Calculated properties

Compound	Symmetry	System	Functional	Remark	Result	experiment
Pb2ZrTiO6	Pmm2	-	PBE	doubtful	effective mass of electrons 1.14 mₑ	-
2H-WSSe	P6₃mc, hexagonal	(0001) plane strained biaxially by +2%, remaining dimensions unchanged	HSE06@PBE	-	theoretical E_gap 1.25 eV	WSSe (P3m1): optical gap = 1.84 eV (film, 1 layer, photoluminescence band centre)
ordered W₀.₅Mo₀.₅Te₂	-	free-standing 2D crystal, biaxial strain ε_∥ = +2%	PBEsol	-	ionization potential (IP) 4.88 eV	-
Sc₂BiSbSe₄Te₂	-	free-standing 2D crystal, biaxial strain ε_∥ = +1%	HSE06	doubtful	ionization potential (IP) 4.93 eV	-
MgSc7	P-6m2	+2.4% biaxial strain in the (0001) plane	LDA	-	average volume per atom 23.1 Å^3/atom	-
tetragonal tantala	I4/mmm, tetragonal	external pressure of 10 GPa	PBEsol	-	lattice parameter a 5.219 Å; c lattice constant 9.097 Å; theoretical density 5.923 g/cm³; mean nearest-neighbor separation 1.871 Å; smallest first-neighbour distance of tantalum 1.839 Å; longest Ta–neighbour distance in the first coordination sphere 1.896 Å	Ta2O5 (rhombic) at ambient pressure: density = 8.2 g/cm³
orthorhombic HfZrMoN₃	Imm2, orthorhombic	-	r2SCAN	-	DOS within ~0.2 eV of E_F 0.384 states/eV per atom	-
tetragonal CsNaSe	P4/nmm, tetragonal	-	PBEsol	-	static dielectric constant ε_0 9.1	-
orthorhombic BaPbTi₂O₆	Pmm2, orthorhombic	-	PW91	doubtful	directional harmonic mean hole mass ⟨1/m_h*⟩⁻¹ 0.903 mₑ	-
Rb2MoHgF6	Fm-3m	-	PBEsol	-	heat of formation -2.28 eV/atom	-
MnO	P42/mmc	-	PBEsol	not the ground state; without LO-TO splitting	highest Γ-point phonon frequency 628 1/cm	MnO (rock salt, paramagnetic, Fm-3m): highest zone-centre phonon = 267.8 cm⁻¹ (single crystal, 300 K, inelastic neutron scattering)
orthorhombic MgSnH₃	Cmcm, orthorhombic	external pressure of 6 GPa	PBEsol	-	theoretical E_gap 0.00 eV	-
HfVO4	R-3m	-	PBEsol	-	average volume per atom 9.6 Å^3/atom	-
SiSn	Pmma	-1.6% biaxial strain in the (001) plane	PBEsol	-	lattice parameter a 4.087 Å; unit cell dimension b 4.181 Å; c lattice constant 6.111 Å; theoretical density 4.668 g/cm³; mean nearest-neighbor separation 2.490 Å; smallest first-neighbour distance of silicon 2.407 Å	-
orthorhombic LuSc₂N₃	Immm, orthorhombic	+1.6% uniaxial deformation along [001]	r2SCAN	-	average volume per atom 12.2 Å^3/atom	-
rhombohedral MoNb₄C₂N₃	R3̄m, rhombohedral	external pressure of 5 GPa	PET-OMat-S (machine-learned potential)	-	average volume per atom 10.8 Å^3/atom	-
monoclinic ZrPtS₄	P2/m, monoclinic	-	vdW-DF-C09	-	effective mass of electrons 0.43 mₑ	-
monoclinic Sn₃Si₂GeO₁₂	P2, monoclinic	external pressure of 2.5 GPa	PBE	-	static dielectric constant ε_0 8.1	-
monoclinic W₃GeSi₅	Cm, monoclinic	-	PBEsol	-	average volume per atom 13.6 Å^3/atom	-
cubic perovskite LAO	-	-	r2SCAN+D3(BJ)	doubtful: it includes the strain energy of another functional's geometry	relative energy vs. the Cmcm polymorph -88.74 meV/atom	-
tetragonal SnSi₂C₃	I4̄m2, tetragonal	-	PET-OMat-S (machine-learned potential)	-	modulus of rigidity (Hill average) 134.9 GPa; E_Hill 321.7 GPa; C11 387.4 GPa; C12 26.34 GPa; C13 109.7 GPa; C33 299.8 GPa	-
HfSe2	-	sheet, +1.6% uniaxial strain in its plane, at right angles to a shortest lattice vector	PBE	-	CBM depth below vacuum 5.06 eV	-
tetragonal ordered Ge₀.₉Si₀.₁	I4̄m2, tetragonal	shear strain of +0.75% between the [100] and [001] directions	PET-OMAD-S (machine-learned potential)	-	E(ε) − E(0) 0.226 meV/atom; shear stress σ_s 0.407 GPa	-
ZrWO5	Pm	-1% biaxial strain in the (001) plane	r2SCAN	doubtful	E(ε) − E(0) 3.018 meV/atom	-
tetragonal Ba₂ScNbO₆	P4/mmm, tetragonal	(001) biaxial strain, ε = -2%	PBEsol	-	lattice parameter a 4.011 Å; c lattice constant 8.368 Å; theoretical density 6.271 g/cm³; mean nearest-neighbor separation 2.146 Å; smallest first-neighbour distance of barium 2.780 Å; longest Ba–neighbour distance in the first coordination sphere 3.021 Å	-
orthorhombic CrTiCN	Pmmm, orthorhombic	(001) biaxial strain, ε = +2.4%	PBE	-	average volume per atom 9.8 Å^3/atom	-
rhombohedral TlAlSSe	R3m, rhombohedral	fixed TlGaSSe cell	PBEsol	-	theoretical E_gap 0.00 eV	-
trigonal Ga₂AlP₂As	P3m1, trigonal	-	PBE	-	average volume per atom 21.7 Å^3/atom	-
monoclinic ordered Mg₀.₅Zn₀.₅O	Cm, monoclinic	+1.5% uniaxial deformation along [001]	r2SCAN	-	effective mass of electrons 0.29 mₑ	-
rhombohedral La₂CrNiO₆	R3̄, rhombohedral	-	PBE	-	DOS within ~0.2 eV of E_F 0.581 states/eV per atom; near-E_F spin polarization 100 %; max. atomic spin moment m_s 1.928 μB	-
orthorhombic VWO₅	Amm2, orthorhombic	-	PET-OMat-S (machine-learned potential)	-	minimum optical phonon frequency ω_min at the Γ point (imaginary modes negative) -438.2 1/cm	-
cubic potassium bismuthide	Fm3̄m, cubic	-	r2SCAN	-	average volume per atom 39.9 Å^3/atom	K3Bi (P63/mmc): volume = 45.17 Å³/atom (diffraction)